Calculations on monoclinic germanium arsenide with DFT-HSE06 yield a computed band gap of 0.73 eV. Experimentally, it has a band gap of 0.8 eV (monoclinic layered, single crystal, 77 K, scanning tunnelling spectroscopy).

With DFT-HSE06, we obtain for the rubidium gold niobium sulfide Rb2AuNbS4 [P21/m, #11] a computed band gap of 2.39 eV.